Within r2SCAN, Mg(BrO3)2 (space group Fdd2) is found to have a volume of 13.6 Å³ per atom.
Within HSE06, γ-Ag2WO4 (space group Fd-3m) is found to have a volume of 15.0 Å³ per atom.
BaCuFeSe3 (space group C2221, orthorhombic) was studied in r2SCAN, where its volume equals 25.0 Å³ per atom.
Cu2AlBS4 (space group I-4, tetragonal) was studied in r2SCAN, where its volume equals 16.1 Å³ per atom.
BeSiB2O6 (space group P1, triclinic) was studied in HSE06, where its volume equals 9.2 Å³ per atom.
Li2OsTaO6 (space group R3) was studied in r2SCAN, where its volume equals 10.2 Å³ per atom.
Within r2SCAN+U, Cs7Na5Ce4F24 (space group R3m) is found to have a volume of 19.5 Å³ per atom.
RbNiCl3 (space group Pm-3m) was studied in r2SCAN+U, where its volume equals 23.1 Å³ per atom. Measurements on RbNiCl3 (P63/mmc) find a volume of 24.74 Å³/atom (diffraction).